Cs2TlAgBr6 (Fm-3m): calculated and measured properties

Band gap: expt.: 0.95 eV | calculated: rev-vdW-DF2 0.00 eV; optB86b-vdW 0.00 eV; PBEsol with ACBN0's U's, on the HSE06 structure 0.00 eV; r2SCAN+D4 0.00 eV; DFT-HSE06 0.00 eV; DFT (LDA) 0.00 eV; DFT-r2SCAN 0.00 eV; PBEsol-1/2, on the r2SCAN+rVV10 structure 0.11 eV; DFT-PBEsol 0.00 eV; TASK, on the r2SCAN+rVV10 structure 0.00 eV; DFT-PBE 0.00 eV; mBJ, on the r2SCAN+rVV10 structure 0.00 eV; vdW-DF-cx 0.00 eV; HLE17, on the r2SCAN+rVV10 structure 0.00 eV
Lattice constant a: expt.: 11.08 Å | calculated: DFT-r2SCAN 11.15 Å; SCAN 11.11 Å; PBE0 11.22 Å; LAK 11.29 Å; vdW-DF-cx 11.06 Å; revTPSS 11.16 Å; optB86b-vdW 11.1 Å; DFT-HSE06 11.18 Å; DFT-PBEsol 11.01 Å; DFT (LDA) 10.82 Å; DFT-PBE 11.3 Å; optB88-vdW 11.17 Å; AM05 11.12 Å; PBE+D3 11.13 Å